DFT results

Within PBE+D4, CaZn3O4 (I-42m) is found to have a conduction-band effective mass of 0.26 m₀. Within SevenNet-l3i5+D3(BJ) (machine-learned potential), LiZnN (P21/c) is found to have a V/N of 10.9 A^3/atom. Experiment gives LiZnN (F-43m) a volume of 9.67 Å³/atom (diffraction). Within DFT-PBEsol, FePtNi6 (P4/mmm) is found to have a net spin moment of 0.83 μB/atom. ZnPb (P-6m2) was studied in PET-MAD-S 1.6 (machine-learned potential), where its lowest zone-center optical phonon frequency (negative if imaginary) equals 72.31 1/cm. Within LAK, Li2MnN2 (P-3m1) (-1.5% [1-100] uniaxial strain) is found to have a maximum site-projected spin moment of 3.075 μB, an E(ε) − E(0) of 2.071 meV per atom and a uniaxial stress (+ tensile, − compressive) of -5.006 GPa. Within DFT-PBEsol, KNaGeAs2 (Ima2) (biaxially strained by -1% in the (001) plane) is found to have a calculated lowest direct bandgap of 0.672 eV. Within PET-OMat-S (machine-learned potential), Sn5C3 (Cm) is found to have a B_0 of 68 GPa. Within DFT-PBEsol, Mo5B2Si (T2) (biaxially strained by -1.2% in the (001) plane) is found to have a V/N of 12.2 A^3/atom. As measured, unstrained Mo5B2Si (I4/mcm) has a volume of 12.47 Å³/atom (diffraction).